Crystal	Space group	System	Functional	Volume [Å^3/atom]	experiment
rock-salt BaSe	-	-	MACE-MPA-0 (machine-learned potential)	37	volume = 35.94 Å³/atom (diffraction)
GaAlO3	Pm-3m, #221	-	DFT-PBE	10	-
Ni3AuCu2Sn2	Pm, #6	-	revPBE	15	-
KMgBi	P4/nmm, #129	-	PET-OMAD-S (machine-learned potential)	33	-
hexagonal NbB2	-	-	DFT-PBEsol	9	-
Sc5InN6	P2/m, #10	+1% uniaxial strain along [010]	DFT (r2SCAN)	12	-
TiSi2-type RuAl2	-	-	DFT-PBEsol	14	-
Pt3Au2CuSn6	P-3m1, #164	-	revPBE	22	-
FeCoPt2B2	Fmm2, #42	-	PET-OMat-S (machine-learned potential)	11	-
2H delafossite AgAlO2	-	at 8 GPa	PBE+D3(BJ)	11	AgAlO2 (P63/mmc) at ambient pressure: volume = 11.09 Å³/atom (diffraction)
Ag3Cu3Sn2	Pm, #6	-2% biaxial strain in the (100) plane	DFT-PBEsol	16	-
GaIn2	P-3m1, #164	-	DFT-PBEsol	23	-
ZnGaAlO4	R3m, #160	-	PET-OMat-S (machine-learned potential)	11	-
MoReS4	P-6m2, #187	-	PBE+D3(BJ)	17	-
rutile NbO2	P42/mnm	-	PW91	12	NbO2 (I41/a): volume = 11.69 Å³/atom (diffraction)
KTaS3	R3m, #160	at 8 GPa	DFT (r2SCAN)	21	-
SiGe	Pmma	-	DFT-PBEsol	21	-
Sn2GePb5	P3m1	-	DFT-PBEsol	37	-
CoAl	R-3m, #166	-	DFT-PBE	12	-
WTiSe4	P-6m2, #187	-	PBE+D3(BJ)	20	-
SnPb2Si3Ge6	P31m, #157	-2.4% biaxial strain in the (0001) plane	WC	25	-
Ba2OI2	Ibam, #72	-2.25% biaxial strain in the (001) plane	DFT-PBE	36	-
chalcopyrite CuInSe2	I-42d	-	DFT-PBEsol	24	volume = 24.24 Å³/atom (diffraction)
NaAuTe	P6_3/mmc, #194	-	PBE+D3(BJ)	25	volume = 25.54 Å³/atom (diffraction)
Ga4Se3S	P3m1, #156	-	PET-OMat-S+D3(BJ) (machine-learned potential)	24	-
Mg3GeO4	Cm	-	rev-vdW-DF2	11	-
CdSn2MgO4	Imm2, #44	-	DFT-PBE	18	-
Hg4Zn4S3Te5	P3m1	+3.6% uniaxial strain along [1-100]	DFT-PBEsol	28	-
NaRb3H4	Pmmm, #47	-	DFT-PBE	24	-
Hf2NbO6	P-3m1, #164	-0.75% uniaxial strain along [1-100]	PET-OMAD-S (machine-learned potential)	10	-
Mg2InGa3O8	R-3m, #166	+0.8% biaxial strain in the (0001) plane	DFT-PBEsol	11	-
cubic perovskite PbTiO3	-	-	revTPSS	12	PbTiO3 (P4mm): volume = 12.67 Å³/atom (158 K, diffraction)